Within PET-OMat-S (machine-learned potential), Cu3PS2Se2 (space group C2) (+4.5% shear strain between [100] and [010]) (remark: without LO-TO splitting) is found to have a highest phonon wavenumber at q = 0 (without LO–TO splitting) of 419 cm⁻¹.
Ag3Co3Fe2 (space group #99) (+2.4% uniaxial deformation along [100], cell otherwise fixed) was studied in DFT (PBE), where its DOS within ~0.2 eV of EF equals 0.809 states/eV per atom, its largest atomic spin magnetic moment equals 2.961 μB, its strain energy per atom equals 3.810 meV atom⁻¹ and its uniaxial stress (+ tensile, − compressive) equals 3.751 GPa.
Au3Pd (space group Pmmn) was studied in DFT (PBEsol), where its enthalpy of formation equals -0.07 eV/atom. Measurements on Au3Pd (alloy, Fm-3m) find a formation enthalpy of -32 kJ/mol (298 K, direct reaction calorimetry).
Within DFT (PBEsol), ZnMg3O4 (space group #221) (P = 15 GPa) (remark: without LO-TO splitting) is found to have a highest phonon wavenumber at q = 0 (without LO–TO splitting) of 576 cm⁻¹.
Al4Ba (space group #139) (P = 6 GPa) was studied in DFT (PBEsol), where its volume per atom equals 21.0 Å^3/atom.
Within DFT (PBEsol), YPd3B (space group Pm-3m) is found to have a calculated density of 9.008 g/cm³, an average nearest-neighbour interatomic distance of 2.306 Å, a unit-cell parameter a of 4.259 Å and an average Pd-site bond length (2 nearest neighbors) of 2.129 Å.
Within LAK, cubic AlAs (-2% (001) biaxial strain) is found to have a strain energy per atom of 7.676 meV atom⁻¹ and an average of the two in-plane principal stresses (tension taken as positive) of -2.657 GPa.
anatase-type ZrO2 (space group #141) (under uniaxial strain of -2.25% in the [001] direction) was studied in rigid-ion Morse (force field), where its volume per atom equals 14.0 Å^3/atom. In the lab, unstrained ZrO2 (P21/c) shows a volume of 11.88 Å³/atom (diffraction).
Within DFT-LDA, AlV (space group #123) is found to have a volume per atom of 13.5 Å^3/atom.
Within LAK, Al2CuCo2 (space group #139) is found to have a net spin moment of 0.59 μB/atom.
Zn2SeTe (space group #160) (-3% biaxial strain parallel to (0001), zero out-of-plane strain) was studied in PET-MAD-S 1.6 (machine-learned potential), where its lowest Γ-point phonon frequency excluding acoustic modes (imaginary reported as negative) equals 50.34 cm⁻¹.
CoCuS2 (space group #166) was studied in r2SCAN meta-GGA, where its me* equals 0.47 m_e.
Ge2ZrHfO6 (space group #25) was studied in PET-OMat-S (machine-learned potential), where its volume per atom equals 14.2 Å^3/atom.
Ba2ZrSnO6 (space group P4/mmm) (-2% uniaxial strain along [001]) was studied in DFT (PBEsol), where its unit-cell parameter a equals 4.194 Å, its lattice constant c equals 8.113 Å, its calculated density equals 6.756 g/cm³, its average nearest-neighbour interatomic distance equals 2.227 Å, its shortest bond length from Zr to its first coordination sphere equals 2.047 Å and its first-shell Zr bond distance (max.) equals 2.097 Å.
Hf2CaBaO6 (space group #121) (P = 1.5 GPa) was studied in DFT (PBEsol), where its unit-cell parameter a equals 5.690 Å, its lattice constant c equals 8.282 Å, its calculated density equals 7.809 g/cm³, its average nearest-neighbour interatomic distance equals 2.174 Å, its shortest bond length from Hf to its first coordination sphere equals 2.070 Å and its first-shell Hf bond distance (max.) equals 2.074 Å.
In2SeS (space group P-6m2) was studied in DFT-LDA, where its directional harmonic mean hole mass ⟨1/mh*⟩⁻¹ equals 0.149 m_e, its Hill shear modulus equals 17.71 GPa, its Young's modulus (Voigt–Reuss–Hill average) equals 45.48 GPa, its single-crystal elastic constant C11 equals 75.27 GPa and its single-crystal elastic constant C12 equals 26.42 GPa.
Within r2SCAN meta-GGA, hexagonal close-packed Os (P = 7.5 GPa) is found to have a DOS within ~0.2 eV of EF of 0.556 states/eV per atom, a mean Fermi speed of 8.387 10⁵ m/s and a melting temperature of 3462 K. When Os (P63/mmc) at ambient pressure is measured, the melting point is 3045 °C (approximate).
Within rSCAN, Fe3Mo3Ge2 (space group #47) is found to have a DOS within ~0.2 eV of EF of 0.626 states/eV per atom, a spin polarization near EF of 1.40 % and a largest atomic spin magnetic moment of 2.786 μB.
Within SCAN, CuCa2O3 (space group #71) (+2.4% [001]/[100] shear strain) is found to have a DOS within ~0.2 eV of EF of 0.116 states/eV per atom.
Within DFT (PBE), Sc2InAlN4 (space group Pmmm) is found to have a first-shell N bond distance (max.) of 2.366 Å.
Within DFT (PBEsol), CsCl-type RuHf is found to have a unit-cell parameter a of 3.210 Å, a calculated density of 14.04 g/cm³, an average nearest-neighbour interatomic distance of 2.780 Å, a shortest bond length from Ru to its first coordination sphere of 2.780 Å and a first-shell Ru bond distance (max.) of 2.780 Å. When RuHf (Pm-3m) is measured, a = 3.233 Å (diffraction).
Within PBE+U, Ni4Na3KF12 (space group #6) is found to have an enthalpy of formation of -2.62 eV/atom.
Within r2SCAN+rVV10, MoWO6 (space group #123) (P4/mmm configuration, 33% heteroatomic pairs) (remark: doubtful: it includes the strain energy of another functional's geometry) is found to have an energy difference ΔE with respect to the Fm-3m ordered configuration of -0.954 meV atom⁻¹.
Within rigid-ion Morse (force field), SnGe2SiO8 (space group Imm2) (remark: without LO-TO splitting) is found to have a highest phonon wavenumber at q = 0 (without LO–TO splitting) of 998 cm⁻¹.